First-principles data

Formula & Space group & Case & Method & Remark & V/N [A^3/atom] & experiment \\
\hline
tetragonal I2Rb & I4/mmm & - & r2SCAN+D3(BJ)-ATM+SOC & - & 48.3 & - \\
high-temperature tetragonal niobium oxyphosphate & - & - & r2SCAN meta-GGA & - & 12.1 & NbPO5 (P4/n): volume 11.97 Å³/atom (298 K, diffraction) \\
Cd4SSe3 & Pm & +1.6% biaxial strain in the (001) plane & Stillinger-Weber (force field) & - & 27.5 & - \\
TiVMoIr & F-43m & - & DFT (PBEsol) & - & 14.2 & - \\
Al3PAs2 & I-4m2 & at 2 GPa & GFN1-xTB (tight binding) & - & 20.9 & - \\
LaRh2Zn3 & P6/mmm & +1% uniaxial strain along [1-100] & HSE06 hybrid DFT & - & 17.8 & - \\
tetragonal Ga3P2Sb & I-4m2 & (001)-plane biaxial strain: +0.8% & DFT (PBEsol) & - & 22.9 & - \\
tetragonal AlSc6Sn & P4/mmm & - & r2SCAN meta-GGA & - & 22.3 & - \\
orthorhombic GeO4Ti & Cmmm & - & DFT (PBEsol) & - & 9.9 & - \\
orthorhombic Co5Ti & Cmmm & - & PET-OMat-S (machine-learned potential) & - & 11.4 & - \\
tetragonal Au2PtSc3 & P4/mmm & - & mBEEF & - & 18.7 & - \\
tetragonal CHf2N3Zr2 & P4mm & - & BLYP & - & 12.6 & - \\
Ca2Zn2SiAs & P-6m2 & - & DFT (PBEsol) & - & 20.8 & - \\
Pb3ZnSTe3 & R3m & - & HSE06 hybrid DFT & - & 36.9 & - \\
CdCu2SiS4 & Pmn21 & - & DFT (PBEsol) & - & 18.7 & volume 19.24 Å³/atom (diffraction) \\
orthorhombic GaLaPdY & Amm2 & - & r2SCAN+SOC & - & 25.1 & - \\
tetragonal ordered Mg0.5Cd0.5 & P4/mmm & - & HSE03+SOC & doubtful: it relaxed to a cell whose proportions differ from the given one's by over 8% & 21.5 & Mg0.5Cd0.5 (Pmma): volume 21.31 Å³/atom (diffraction) \\
monoclinic Ag8Au2InSb & C2/m & under 10 GPa pressure & HSE12 & - & 17.0 & - \\
IrRhPt10 & I4/mmm & at 1.5 GPa & HSE06 hybrid DFT & - & 14.8 & - \\
hexagonal AuCaSb & P6_3mc & -2.4% strain applied along the [1-100] axis & DFT (PBEsol) & - & 23.6 & unstrained AuCaSb (P63/mmc): volume 23.85 Å³/atom (diffraction) \\
hexagonal La2O3 & P-3m1 & -1.5% uniaxial strain along [11-20] & optB88-vdW & - & 16.5 & unstrained La2O3 (Ia-3): volume 18.62 Å³/atom (diffraction) \\
rhombohedral aluminum oxide (Al2O3) & R3m & (0001)-plane biaxial strain: -1.5% & BLYP+D3(BJ) & - & 9.0 & unstrained Al2O3 (R-3c): volume 8.47 Å³/atom (diffraction) \\
cubic Al8As7N & F-43m & - & PET-OMat-S (machine-learned potential) & - & 21.5 & - \\
monoclinic AgBSe2 & Cc & under 2 GPa pressure & PET-MAD-S 1.6 (machine-learned potential) & - & 21.5 & - \\
trigonal Cd2S2TeZn & P3m1 & - & DFT-LDA & - & 24.9 & - \\
tetragonal oxygen difluoride (OF2) & I4_1/amd & under 1 GPa pressure & r2SCAN+D3(BJ) & - & 14.6 & - \\
LaCrO3 & R-3c & - & SCAN+rVV10 & not the ground state & 11.7 & volume 11.79 Å³/atom (diffraction) \\
Al3PTe2 & I4/mmm & - & TM & - & 21.9 & - \\
zinc blende magnesium selenide & F-43m & - & SOGGA11 & doubtful: the cells may be in different spin or electronic states, so their differences needn't come from the stated change & 27.5 & - \\
AgBrCl & P21/m & - & vdW-DF-cx & - & 25.2 & - \\
orthorhombic CaLaNiRh & Amm2 & - & r2SCAN meta-GGA & - & 22.7 & - \\
rhombohedral ordered Cd0.2Zn0.8S & R3m & - & PET-OMAD-S (machine-learned potential) & - & 20.3 & - \\